Y3Co8Sn4 (P63mc): theory against experiment

Net moment
- calculated, r2SCAN meta-GGA: 0 μB/atom
- calculated, DFT (PBE): 0.491 μB/atom
- expt.: 0.1693 μB (saturation moment per atom, polycrystal, 2 K, isothermal magnetisation)